DFT results

LDA gives NbIrGe (niobium iridium germanide) (Pnma) (compare: structure) a DFT-LDA atomic volume of 15.08 Å3/atom and an E_form calculated within the LDA of -0.576 eV atom⁻¹. As measured, it has a volume of 15.52 Å³/atom (diffraction).